First-principles data

* Fe8Co2Ge [#12]: r²SCAN formation energy per atom -0.09 eV/atom
* CsCl-type ZrCo, nonmagnetic calculation: r²SCAN formation energy per atom -0.12 eV/atom; vs experiment: ZrCo (Pm-3m): formation enthalpy -71.6 kJ/mol (298 K, direct synthesis calorimetry)
* Fe7Ni3 [C2/m], no spin: r²SCAN formation energy per atom 0.62 eV/atom
* Er2O2Se [#164]: HSE formation energy per atom -3.33 eV/atom
* CaCo2Si2 [#139]: r²SCAN formation energy per atom -0.55 eV/atom
* Nb3Fe20B6 [#225]: r²SCAN formation energy per atom -0.17 eV/atom
* Ca2CoRu3B4 [#5]: r²SCAN formation energy per atom -0.38 eV/atom
* Lu2V2O7 [#12]: HSE formation energy per atom -3.08 eV/atom